With r2SCAN+rVV10, we obtain for LiZn4AlSi6S6 in Cmc2_1 a heat of formation of -0.71 eV atom⁻¹.
With r²SCAN, we obtain for KRu2P2 in I4/mmm a shear modulus of 35 GPa and an E of 86 GPa.
With r²SCAN, we obtain for GaAl in Cmcm a computed energy band gap of 0.00 eV.
Calculations on NiAs-type MgTe with HSE06 yield a computed minimum direct band gap of 2.72 eV and a computed band gap with SOC of 1.24 eV. As measured, MgTe (F-43m) has a band gap of 3.5 eV (quoted in the Experimental column of Table 1) and a band gap of 3.6 eV.
With HSE06, we obtain for Sr2GaTaO6 in I4/m a computed energy band gap of 5.69 eV.
With HSE06, we obtain for Li10Mg4O9 in P4_2/nmc a computed energy band gap of 5.63 eV.
With r²SCAN, we obtain for ScMoGe in I4/mmm a shear modulus of 44 GPa and an E of 118 GPa.
Calculations on Sr2MnTiO6 in Fm-3m with r2SCAN+rVV10 yield a heat of formation of -3.13 eV atom⁻¹.